{"compound": "alpha-vanadium pentoxide", "method": "HSE06+D3", "cell parameter a [angstrom]": 3.524, "unit-cell parameter b [angstrom]": 11.381, "cell parameter along the c axis [angstrom]": 4.353, "measured": "a = 11.512, b = 4.371, c = 3.564 Å (alpha, orthorhombic layered, Pmnm setting, X-ray diffraction, on the paper's own axes)"}